[DFT (PBE)] GeBiInTe4 (space group I-4m2), at 6 GPa: volume change = -11.43 %
[r2SCAN+rVV10] Cu7Al (space group R-3m): density of states within about 0.2 eV of the Fermi energy = 0.287 states/eV per atom
[rev-vdW-DF2] BiCoO2S (space group Pmm2), at 4.5 GPa: maximum spin magnetic moment on a single atom = 1.563 Bohr magnetons
[DFT (PBE)] HgCu3S4 (space group Pm), at 4.5 GPa: density of states within about 0.2 eV of the Fermi energy = 0.649 states/eV per atom
[ADP (force field)] alpha-Zr (space group P63/mmc): volume = 23 A^3/atom [expt.: volume = 23.28 Å³/atom (diffraction)]
[SevenNet-0 (machine-learned potential)] YTaO4 (space group P-4m2), under 4.5 GPa pressure: volume = 11 A^3/atom [expt.: YTaO4 (P2/c) at ambient pressure: volume = 12.21 Å³/atom (diffraction)]
[r2SCAN meta-GGA] Ba2RuTaO6 (space group Fm-3m): net magnetization = 0.1 Bohr magnetons per atom
[r2SCAN meta-GGA] In2Ga3Al3N8 (space group Pm): calculated E_gap = 1.4 eV
[DFT (PBE)] In2ScN3 (space group Cmc2_1): volume = 16 A^3/atom
[DFT (PBE)] Sr2TiSnO6 (space group C2/m): theoretical density = 5.598 g/cm3, average distance from each atom to its closest neighbor = 2.103 Å, a = 9.824 Å, cell length b = 5.680 Å, cell length c = 5.712 Å, β angle of the conventional unit cell = 125.4 deg
[DFT-LDA] SbB5N6 (space group P-6m2) (remark: doubtful: it includes the strain energy of another functional's geometry): formation energy from the elements = 0.4 eV per atom
[DFT (PBEsol)] HfZr2TiO8 (space group Pm), +3.6% uniaxial strain along [100], other dimensions held: calculated lowest direct band-gap energy E_dir = 3.380 eV
[MACE-MPA-0 (machine-learned potential)] tetragonal PbTiO3 (space group P4mm), (110) in-plane biaxial strain of -2%: E_strain = 5.999 meV atom⁻¹, ⟨σ_∥⟩ (tension positive) = -3.368 GPa
[r2SCAN meta-GGA] GeSiN2O (space group P2_1): electron effective mass m* = 0.42 m0
[DFT (PBEsol)] NaCuO (space group I4/mmm): a = 8.749 Å, cell length c = 4.690 Å, theoretical density = 3.794 g/cm3, average distance from each atom to its closest neighbor = 2.003 Å, smallest first-neighbour distance of sodium = 2.360 Å, longest Na–neighbour distance in the first coordination sphere = 2.360 Å [expt.: a = 8.87, c = 4.67 Å (diffraction)]
[PBE+U] FeReVO6 (space group P4_2nm): formation energy from the elements = -2.1 eV per atom
[GFN1-xTB (tight binding)] MgTi2O4 (space group Fd-3m), (001)-plane biaxial strain: -2.4%, cell clamped out of plane: density of states within about 0.4 eV of the Fermi energy = 0.886 states/eV per atom, E_strain = 8.428 meV atom⁻¹, ⟨σ_∥⟩ (tension positive) = -7.107 GPa
[MACE-MPA-0 (machine-learned potential)] HgBa2CuO4 (space group P4/mmm), +1.5% biaxial strain in the (001) plane (remark: without LO-TO splitting): highest Γ-point phonon frequency = 587 cm⁻¹
[MACE-MPA-0 (machine-learned potential)] Y2GaAlN4 (space group P3m1): volume = 15 A^3/atom
[HSEsol] GeSe, sheet, +2.4% uniaxial strain along a shortest lattice vector (remark: doubtful: the k-points may have missed a band edge, or a crossing of bands): calculated E_gap = 1.3 eV
[DFT (PBEsol)] C40 TaSi2 (space group P6222): volume = 14 A^3/atom [expt.: volume = 14.47 Å³/atom (diffraction)]
[DFT (PBE)] Na2CdSi (space group F-43m): longitudinal sound speed in the polycrystalline material = 3.786 km s⁻¹, aggregate shear-wave velocity V_S = 2.012 km s⁻¹, Debye temperature derived from elastic moduli = 242.1 K
[DFT (PBE)] Sr2ZrPbO6 (space group Fm-3m): electron effective mass m* = 0.37 m0
[DFT (PBE)] TiSnS4, sheet, on the lattice of ZrSnS4: calculated lowest direct band-gap energy E_dir = 0.655 eV